Computed values

| formula | symmetry | system | method | work function [eV] | experiment |
|---|---|---|---|---|---|
| Nb3B2 | P4/mbm | (100) surface, 12.3 Å film | DFT-PBEsol | 3.97 | Nb3B2 (P4/mbm): work function = 3.3 eV (thermionic emission) |
| RuNi | R-3m | (10-10) surface, 5.3 Å thick | DFT-PBE | 4.74 | - |
| NiB | - | film with its surfaces parallel to the (001) planes, thickness of about 9 Å, with substitution of the outermost B by Al | DFT-PBE | 3.88 | - |
| Cu3Au-type TiZn3 | - | (111) surface, 4.5 Å thick | DFT-PBEsol | 4.49 | - |
| NiAl | R-3m | (10-10) surface, 4.7 Å thick | DFT-PBE | 4.16 | NiAl (Pm-3m): work function = 4.8 eV (single crystal, (110) face) |
| Ni | - | (111) surface, 4.1 Å thick | WC | 5.19 | work function = 5.35 eV (fcc, single crystal, (111) face, photoemission) |
| 3R-NbS2 | - | two-dimensional structure, 2 monolayers | rev-vdW-DF2 | 6.32 | - |
| W2Ga5 | P4/mbm | (100) surface, 9.1 Å thick | DFT-PBEsol | 4.52 | - |
| In | I-43d | (001) surface, 9.0 Å thick | DFT (LDA) | 4.03 | In (phase not stated): work function = 4.12 eV (polycrystal or average over low-index faces) |
| Mo2Fe | - | film with its surfaces parallel to the (001) planes, approx. thickness: 13 Å, orientation: {110} (parent cubic basis), substitution: Re for outermost Mo | optB86b-vdW | 5.47 | - |
| breithauptite (NiSb) | P63/mmc | (10-10) surface, 13.8 Å film | DFT-PBE | 4.53 | - |
| TaS2 | R-3m | sheet, 2 layers | DFT-PBEsol | 5.16 | TaS2 (P63/mmc): work function = 5.6 eV |
| RuVO4 | Cmmm | (100) surface, 13.0 Å thick | DFT-PBE | 5.40 | - |
| Fe3Sn | - | film with its surfaces parallel to the (0001) planes, thickness of about 8 Å, with substitution of the outermost Sn by Ge | DFT (r2SCAN) | 4.61 | - |
| CaB6 | Pm-3m | (110) surface, 11.7 Å thick | DFT-PBEsol | 5.10 | CaB6 (Pm-3m): work function = 2.86 eV (Richardson constant 2.6 A/cm2K2) |
| bcc Fe | Im-3m | (111) surface, 5.6 Å thick | optB88-vdW | 3.84 | work function = 4.81 eV (bcc, single crystal, (111) face, photoemission) |